First-principles data

We ran DFT-PBEsol on PbSrZrSnO6 (space group P4/mmm) and found that its volume per atom is 13.8 Å³/atom.
When ordered Ge0.9Si0.1 (space group I-4m2) is calculated with Tersoff (force field), the volume per atom is 22.3 Å³/atom.
We ran SevenNet-0 (machine-learned potential) on Mg5CuO6 (space group Cmmm) (pressure: 5 GPa) and found that its volume per atom is 9.3 Å³/atom.
We ran DFT-PBEsol on orthorhombic dimolybdenum carbide and found that its volume per atom is 12.2 Å³/atom.
We ran DFT-PBEsol on rhombohedral bismuth and found that its volume per atom is 34.3 Å³/atom. As measured, it has a volume of 35.39 Å³/atom (diffraction).
We ran DFT-PBE on WMo2AlN4 (space group Cm) (+2.25% biaxial strain in the (001) plane) and found that its volume per atom is 12.9 Å³/atom.
When TiAu (space group Pmma) (at 9 GPa) is calculated with EAM (force field), the volume per atom is 16.8 Å³/atom. In experiments on TiAu (Pm-3m) at ambient pressure, the volume is 17.23 Å³/atom (diffraction).
We ran MACE-MPA-0 (machine-learned potential) on CuSO4 (space group F-43m) and found that its volume per atom is 20.4 Å³/atom. As measured, CuSO4 (Pnma) has a volume of 11.27 Å³/atom (100 K, diffraction).
We ran DFT-PBE on ordered Sc0.5Ga0.5N (space group P4/mmm) (+1.6% [110] uniaxial strain) and found that its volume per atom is 10.9 Å³/atom.
When magnesium germanium nitride (space group R3m) is calculated with DFT-PBEsol, the volume per atom is 12.0 Å³/atom.
When CSi3 (space group P-4m2) is calculated with PET-OMat-S (machine-learned potential), the volume per atom is 14.9 Å³/atom.
We ran PBE+U on CsKCr2F8 (space group P4/nmm) and found that its volume per atom is 16.1 Å³/atom.
When InBP2 (space group R3m) is calculated with DFT (LDA), the volume per atom is 17.6 Å³/atom.
When ZrTi2NbN4 (space group P2/m) is calculated with rev-vdW-DF2, the volume per atom is 10.5 Å³/atom.
We ran rev-vdW-DF2 on CdZnS2 (space group P-4m2) and found that its volume per atom is 22.8 Å³/atom.
When ordered SnS1.25Se0.75 (space group R3m) (-2.25% [1-100] uniaxial strain) is calculated with PET-OMAD-S (machine-learned potential), the volume per atom is 23.8 Å³/atom.
We ran DFT-PBEsol on ordered In0.5Ga0.5N (space group P3m1) (+1.5% [1-100] uniaxial strain) and found that its volume per atom is 13.5 Å³/atom.
When CdAuP3 (space group C2/m) is calculated with DFT-PBEsol, the volume per atom is 19.8 Å³/atom.
We ran DFT (LDA) on Ag2GaFeTe4 (space group I-4) and found that its volume per atom is 27.4 Å³/atom.
When Cd2MnZnTe4 (space group Cm) (+3% [100] uniaxial strain) is calculated with DFT-PBEsol, the volume per atom is 31.9 Å³/atom.
When ordered ZnS0.75Se0.25 (space group P3m1) is calculated with Stillinger-Weber (force field), the volume per atom is 20.6 Å³/atom.
We ran DFT (LDA) on ordered In0.5Ga1.5O3 (space group R3) and found that its volume per atom is 10.1 Å³/atom.
When ilmenite cadmium metastannate (space group R-3) is calculated with PET-OMat-S (machine-learned potential), the volume per atom is 13.6 Å³/atom.
We ran DFT-PBEsol on In3Al4P3As4 (space group R3m) (+0.8% biaxial strain in the (0001) plane) and found that its volume per atom is 24.2 Å³/atom.